Simulation summary

When InGa2P3 in #44 is calculated with DD-r²SCANH with spin-orbit coupling, the calculated electronic band gap is 2.25 eV.

When BiRhO3 in #161 is calculated with HSE06, the calculated electronic band gap is 1.96 eV. Experimentally, BiRhO3 (Pnma) has a band gap of 1.3 eV (powder, diffuse reflectance).

When Cs2Zn3Sn2 in #199 is calculated with HSE06, the calculated electronic band gap is 0.76 eV.

We ran r²SCAN+rVV10 on Rb5Li4Mg6H7F14 in #65 and found that its calculated electronic band gap is 6.37 eV.

When In3O3(BO3) in #176 is calculated with HSE06, the calculated electronic band gap is 3.48 eV.

When Ta2Ru4ZnSn in #166 is calculated with HSE06, the calculated electronic band gap is 0.36 eV.

We ran r²SCAN+rVV10 on LiSbO2 in #14 and found that its calculated electronic band gap is 3.14 eV.

We ran evGW0 on BeGa2GeN4 in Pmn21 and found that its calculated electronic band gap is 4.55 eV.

When IrSi2 in Fm-3m is calculated with r²SCAN+rVV10, the calculated electronic band gap is 0.00 eV.

When Hf3Te2Se4 in #157 is calculated with HSE06, the calculated electronic band gap is 0.65 eV.

We ran PBE0 on CsLuZnF6 in #62 and found that its calculated electronic band gap is 8.20 eV.

When MgBeO2 in I-42d is calculated with DD-RSH-CAM, the calculated electronic band gap is 8.64 eV.